Calculated properties

formula & symmetry & system & theory & remark & computed bandgap [eV] & experiment \\
\hline
LaYPd2 & P4/mmm & - & HSE06 hybrid DFT & - & 0.0 & - \\
MgCu2SiS4 & Pmn21 & +0.5% biaxial strain in the (001) plane & HSE06 hybrid DFT & - & 3.1 & unstrained MgCu2SiS4 (Pmn21): band gap = 3.2 eV (powder, UV/Vis/NIR diffuse reflectance) \\
2H-tungsten disulfide & P6_3/mmc & at 4 GPa & GFN1-xTB (tight binding) & - & 1.6 & WS2 (2H, P63/mmc) at ambient pressure: band gap = 1.35 eV \\
monoclinic AuSe2Y & C2/m & - & r2SCAN meta-GGA & - & 1.8 & - \\
orthorhombic CaGa4YZn2 & Amm2 & on the lattice of CaYAu2Ga4 & HSE06 hybrid DFT & - & 0.0 & - \\
trigonal AsBaFeO6 & P312 & - & evGW0@r²SCAN & not the ground state & 2.9 & - \\
CsRb2ReO4 & I-4 & +2.4% biaxial strain in the (001) plane & DD-r²SCANH & - & 5.0 & - \\
tetragonal Na2Rb2SeTe & P4mm & - & LMBJ & - & 3.8 & - \\
CGe2Si5 & I-42m & +0.75% shear strain between [110] and [001] & HISS & - & 1.0 & - \\
rhombohedral AuIrSe2 & R-3m & - & DFT-LDA & - & 0.5 & - \\
tetragonal AlCaSr2 & P4/mmm & - & HSE06 hybrid DFT & - & 0.0 & - \\
RuRh2Pd & P4/mmm & - & DFT-LDA & - & 0.0 & - \\
hexagonal AlGaN3Sc & P6_3mc & - & HSE06 hybrid DFT & - & 4.2 & - \\
trigonal zinc sulfide & P3m1 & -2% biaxial strain in the (11-20) plane & HSEsol & - & 3.3 & unstrained ZnS (phase not stated): band gap = 3.7 eV (bulk) \\
monoclinic Ge3Pt2Ti & Pm & on the lattice of HfPt2Ge3 & HSE06 hybrid DFT & - & 0.0 & - \\
monoclinic Al3Ca2InO8 & Pm & - & r²SCAN+D4 & - & 4.2 & - \\
tetragonal AlBa6GaO10 & I-42m & - & HSE06 hybrid DFT & - & 0.0 & - \\
orthorhombic lanthanum tantalate & Cmc2_1 & +2% uniaxial strain along [010], other dimensions held & HSE06 hybrid DFT & - & 5.0 & - \\
Sn2Si3Ge5 & R3m & +1.5% shear strain between [0001] and [1-100] & r²SCAN-L & - & 0.0 & - \\
CaPd2P2 & P4/mmm & - & DFT (PBEsol) & - & 0.0 & CaPd2P2 (ThCr2Si2 type, I4/mmm): band gap = 0 eV (a metal, no gap) \\
cubic CaGaLaPd & F-43m & - & HSEsol & - & 0.0 & - \\
cubic InMnPd2 & Fm-3m & -0.75% biaxial strain in the (001) plane & DFT-LDA & - & 0.0 & - \\
CaHgAsCl & R-3m & - & B3LYP & - & 0.8 & - \\
rhombohedral LaAlO3 & R-3c & - & HSE06 hybrid DFT & - & 5.3 & band gap = 5.6 eV (single crystal, optical measurement) \\